LaCoIn5 (P4/mmm): theory against experiment

Lattice constant a. Measurements give 4.64 Å (single crystal, single-crystal X-ray diffraction). Calculations give 4.635 Å with r2SCAN and 4.589 Å with PBEsol.

Lattice constant c. Measurements give 7.615 Å (single crystal, single-crystal X-ray diffraction). Calculations give 7.633 Å with r2SCAN and 7.556 Å with PBEsol.